DFT results

We ran SevenNet-0 (machine-learned potential) on NiAg$_{4}$ (space group C2/m) and found that its B$_{0}$ is 96 GPa. In experiments on Fe3Pt (Pm-3m), the ordered moment is 2.7 μB (for Fe). When L12-ordered Fe$_{3}$Pt is calculated with DFT-LDA, the density of states N(E) averaged over approximately E$_{F}$ ± 0.2 eV is 1.379 states/eV per atom, the average electron speed at the Fermi level is 2.911 10⁵ m/s, the degree of spin polarisation around E$_{F}$ is -12.61 % and the maximum site-projected spin moment is 2.423 μB. We ran PET-OMat-S (machine-learned potential) on NiMo$_{2}$ (space group Fm$\bar{3}$m) and found that its ΔH$_{f}$ is 0.7 eV/atom. When NiAuSn$_{8}$ (space group C222) is calculated with DFT (PBEsol), the cell volume per atom is 24 Å3/atom. When Ta$_{2}$VMoC$_{2}$ (space group P3m1) is calculated with r2SCAN meta-GGA, the ΔH$_{f}$ is -0.5 eV/atom. When Pb$_{2}$TiSnO$_{6}$ (space group Pmm2) (+1% biaxial strain in the (001) plane, other dimensions held) is calculated with SevenNet-0 (machine-learned potential), the E$_{strain}$ is 2.499 meV per atom and the average of the two in-plane principal stresses (tension taken as positive) is 2.831 GPa. When Tl$_{2}$FBr (space group P4/mmm) is calculated with DFT (PBEsol), the minimum optical phonon frequency ω$_{min}$ at the Γ point (imaginary modes negative) is -116.8 cm⁻¹. We ran DFT (PBEsol) on TlSbO3 (space group R-3) and found that its hole conductivity effective mass (directional harmonic mean) is 2.212 m_e. We ran DFT (PBEsol) on Na4ZnPAs (space group R3m) and found that its hole conductivity effective mass (directional harmonic mean) is 0.712 m_e. When Hf2MoNbN4 (space group P-6m2) is calculated with r2SCAN meta-GGA, the calculated E$_{gap}$ is 0.0 eV. When ordered Cd$_{0.2}$Zn$_{0.8}$S (space group R3m) is calculated with Stillinger-Weber (force field), the polycrystalline shear modulus in the Voigt-Reuss-Hill approximation is 29.30 GPa, the VRH-averaged elastic modulus E is 78.27 GPa, the stiffness matrix element C11 is 121.8 GPa, the stiffness matrix element C12 is 56.12 GPa, the stiffness matrix element C13 is 58.27 GPa and the stiffness matrix element C33 is 126.6 GPa. When Co6Cu (space group R-3m) (-1% biaxial strain in the (0001) plane) is calculated with CHGNet 0.3.0 (machine-learned potential), the E$_{strain}$ is 2.140 meV per atom and the average of the two in-plane principal stresses (tension taken as positive) is -3.011 GPa. We ran DFT (PBE) on Hf2Fe3Si (space group P63/mmc) and found that its maximum site-projected spin moment is 1.620 μB. We ran DFT (PBEsol) on Rb$_{2}$Ni$_{3}$S$_{4}$ (space group Fmmm) and found that its longest S–neighbour distance in the first coordination sphere is 2.188 Å. We ran r2SCAN meta-GGA on PbHgSe$_{2}$ (space group P4/mmm) (at 1.5 GPa) and found that its density of states N(E) averaged over approximately E$_{F}$ ± 0.2 eV is 0.229 states/eV per atom and its average electron speed at the Fermi level is 6.998 10⁵ m/s. When stannite-type copper cadmium tin selenide is calculated with DFT (PBEsol) (remark: without LO-TO splitting), the highest Γ-point phonon frequency is 224 cm⁻¹. We ran HSE06@PBE on ordered AlP$_{0.5}$As$_{0.5}$ (space group P3m1) (+2% biaxial strain in the (0001) plane) and found that its calculated E$_{gap}$ is 2.3 eV. We ran DFT-LDA on BSbO$_{4}$ (space group I4$_{1}$/amd) and found that its stiffness matrix element C13 is 163.3 GPa, its stiffness matrix element C33 is 575.0 GPa, its stiffness matrix element C44 is 125.6 GPa, its VRH Poisson's ratio is 0.281, its longitudinal acoustic velocity (polycrystalline average) is 7.975 km s⁻¹ and its transverse sound velocity v$_{t}$ of the polycrystalline aggregate is 4.400 km s⁻¹. In the lab, Si3N4 (amorphous) shows a band gap of 5.0 eV (approximate value). When β-silicon nitride (space group P6$_{3}$/m) (started as P63) is calculated with HSE06 hybrid DFT, the calculated E$_{gap}$ is 5.8 eV. We ran revTPSS on 6R-calcium digermanide and found that its cell volume per atom is 23 Å3/atom. When VAlO$_{3}$ (space group R$\bar{3}$) is calculated with PBE+U, the cell volume per atom is 10 Å3/atom. When FeCo3 (space group Cmmm) (-2.4% biaxial strain in the (001) plane) is calculated with MACE-MPA-0 (machine-learned potential), the E$_{strain}$ is 13.37 meV per atom and the average of the two in-plane principal stresses (tension taken as positive) is -8.382 GPa. We ran DFT-LDA on ZnGeSi2O7 (space group #5) and found that its hole conductivity effective mass (directional harmonic mean) is 2.019 m_e. When Bi$_{3}$AlO$_{6}$ (space group R3) is calculated with HSE06 hybrid DFT, the calculated E$_{g}$^dir is 3.561 eV. We ran vdW-DF-cx on AgTlSe2 (space group R3m) and found that its density of states N(E) averaged over approximately E$_{F}$ ± 0.2 eV is 0.287 states/eV per atom and its average electron speed at the Fermi level is 3.231 10⁵ m/s. When MgCd$_{2}$O$_{3}$ (space group P3m1) (at 16 GPa) is calculated with DFT (PBEsol), the a-axis lattice constant is 3.242 Å, the c-axis length is 8.573 Å, the ρ is 6.324 g/cm3, the average nearest-neighbor distance is 1.992 Å and the ⟨d⟩ from the Cd site to its 4 NNs is 2.109 Å. When Th$_{2}$BiN$_{2}$ (space group I4/mmm) (at 4 GPa) is calculated with DFT (PBEsol), the minimum optical phonon frequency ω$_{min}$ at the Γ point (imaginary modes negative) is 67.68 cm⁻¹. We ran PET-MAD-S 1.6 (machine-learned potential) on MgZn$_{2}$S$_{2}$Se (space group P3m1) (at 1 GPa) and found that its cell volume per atom is 21 Å3/atom. When Mn2SeSO8 (space group Amm2) (in the ferromagnetic phase) is calculated with PBE0, the maximum site-projected spin moment is 4.610 μB. When TaW$_{2}$N$_{3}$ (space group R32) (+3% biaxial strain in the (0001) plane) is calculated with DFT-LDA, the density of states N(E) averaged over approximately E$_{F}$ ± 0.2 eV is 0.488 states/eV per atom. When Sr$_{2}$TiPbO$_{6}$ (space group P4/mmm) (at 7.5 GPa) is calculated with DFT-LDA, the cell volume per atom is 12 Å3/atom. We ran DFT (PBE) on CrSe2 (space group P63/mmc) (remark: doubtful: it includes the strain energy of another functional's geometry) and found that its E − E_1T is 48.99 meV per atom.